formula & symmetry & system & experiment & theory & calculated smallest valence-to-conduction band gap at the same k-point [eV] \\
\hline
orthorhombic Sb$_{2}$S$_{3}$ & - & using the Sb$_{2}$Se$_{3}$ cell parameters & unstrained Sb2S3 (Pnma): smallest direct gap 1.72 eV (single crystal, optical absorption) & PBE+D3(BJ) & 1.264 \\
RbLiTa$_{2}$O$_{6}$ & No. 146 & using the KLiTa$_{2}$O$_{6}$ cell parameters & - & mBJ & 3.890 \\
Bi$_{2}$Sb$_{2}$S$_{3}$Te$_{3}$ & No. 8 & +2% isotropic strain within the (010) plane & - & HSE06@PBE & 0.953 \\
NaCl-type CdS & - & - & CdS (P63mc): band gap 2.42 eV & GW (G0W0@PBE) & 2.725 \\
LuGa2AlO6 & R3 & - & - & HSE06@PBE & 5.649 \\
TlBiS$_{2}$ & No. 166 & - & band gap 0.4 eV & GW (G0W0@PBEsol) & 0.847 \\
ScGaN2 & R-3m & on the lattice of ScInN2 & - & SCAN & 1.915 \\
cubic LaAlO3 & Pm-3m & +2% uniaxial strain along [110] & unstrained LaAlO3 (perovskite, R-3c): band gap 5.6 eV & GGA-PBEsol & 3.298 \\
GaSc$_{2}$AlB$_{2}$N$_{6}$ & No. 8 & uniaxially strained by +2% along [100] & - & GGA-PBE & 2.240 \\
RbBr & No. 216 & - & RbBr (rock salt, Fm-3m): band gap 7.2 eV (mostly low-temperature values) & PBE0 & 6.010 \\
Al$_{5}$Sb$_{3}$As$_{2}$ & No. 119 & - & - & HSE & 1.504 \\
GeSi$_{5}$N$_{8}$ & No. 82 & - & - & revPBE & 4.045 \\
YInN2 & P4/nmm & - & - & GW (G0W0@PBEsol) & 1.401 \\
GeSc$_{2}$Se$_{4}$ & - & nanosheet & - & r²SCAN & 0.845 \\
InAlO$_{3}$ & No. 146 & - & - & GLLB-SC & 4.861 \\
InAlSb$_{2}$ & No. 156 & - & - & HSE06@PBE & 1.123 \\